DFT results

* MgCu2SiSe4 (Pmn21), +1.2% uniaxial strain along [010]: HISS+SOC theoretical band gap 2.6 eV
* dicobalt nitride (Co2N) (Pnnm, orthorhombic), biaxially strained by +2.4% in the (001) plane, cell otherwise fixed: r²SCAN theoretical band gap 0.0 eV
* HfTi2S6 (P-31m): HSE06+D3(BJ) theoretical band gap 0.8 eV
* In3RhGa2 (Immm, orthorhombic): HSEsol theoretical band gap 0.0 eV
* Re3Se4Te2 (P-3m1): PBEsol+SOC theoretical band gap 0.0 eV
* Al3InSb2Bi2 (Fmm2, orthorhombic): HSE theoretical band gap 0.7 eV
* Ba3As2O8 (R-3m, rhombohedral): optB88-vdW theoretical band gap 4.5 eV
* Zr2NbN (P6_3/mmc, hexagonal): PBEsol+DMFT theoretical band gap 0.0 eV
* SnSi7 (I-42m), at 2 GPa: HSE theoretical band gap 1.0 eV
* BeTe (F-43m), -0.5% uniaxial strain along [001]: HSE theoretical band gap 2.7 eV [observed: unstrained BeTe (F-43m): band gap = 2.8 eV (indirect)]
* GaAl4N5 (I4/m, tetragonal), uniaxially strained by +1% along [001]: HSE theoretical band gap 4.7 eV
* CdSiP2 (I-42d), +3.6% uniaxial strain along [110], other dimensions held: LDA theoretical band gap 1.1 eV [observed: unstrained CdSiP2 (I-42d): band gap = 2.2 eV]
* CGe5Si2 (P3m1, trigonal): SCAN theoretical band gap 0.0 eV
* TiAlC2 (P4/mmm, tetragonal): HSE theoretical band gap 0.0 eV
* InGaSSe (R3m, rhombohedral): HSE06+D3(BJ) theoretical band gap 1.4 eV
* La3Zn2Si (P4/mmm, tetragonal): HSE03 theoretical band gap 0.0 eV
* Y5LuN6 (C2/m, monoclinic): HISS theoretical band gap 1.6 eV
* ZnPbO3 (R-3, rhombohedral): HISS theoretical band gap 2.2 eV
* Hf2CuH2 (I4/mmm, tetragonal): HSE (remark: doubtful: it relaxed to a cell whose proportions differ from the given one's by over 8%) theoretical band gap 0.0 eV
* chalcopyrite CuBS2, biaxial ε∥ = +1%, (110) plane: evGW0@r2SCAN theoretical band gap 2.5 eV [observed: unstrained CuBS2 (I-42d): band gap = 3.61 eV (powder, UV-Vis diffuse reflectance)]
* ferroelectric LiNbO3 (R3c), +1.2% uniaxial strain along [0001]: DD-r2SCANH theoretical band gap 5.7 eV [observed: unstrained LiNbO3 (trigonal, R3c): band gap = 4.0 eV]
* Cs3RbAu2P2 (Pm), +3% biaxial strain in the (001) plane, other dimensions held: r2SCAN0 theoretical band gap 2.3 eV
* InGa (P-6m2, hexagonal): HSE theoretical band gap 0.0 eV
* NbTa2Mo (F-43m, cubic): LDA theoretical band gap 0.0 eV
* PtTe5 (Cmmm, orthorhombic), under an applied pressure of 3 GPa: HSE theoretical band gap 0.0 eV
* Cd2Zn3STe4 (R3m): HSE theoretical band gap 1.1 eV
* MgAu2SnSSe3 (Cm, monoclinic): GGA-PBEsol theoretical band gap 0.0 eV
* HfVN2 (P-6, hexagonal), in the unit cell of NbVN2: rev-vdW-DF2 theoretical band gap 0.0 eV
* monoclinic H2CdO2, biaxial ε∥ = +3%, (001) plane: revPBE0 theoretical band gap 4.3 eV [observed: H2CdO2 (P-3m1): band gap = 4.45 eV (nanostructure, 40 nm, optical absorption)]
* CsReCl6 (R-3, rhombohedral): GGA-PBEsol theoretical band gap 0.0 eV
* NaBaSF (P4/nmm, tetragonal): HSE theoretical band gap 4.4 eV
* SnCd2Te3 (Ama2): HSE theoretical band gap 0.0 eV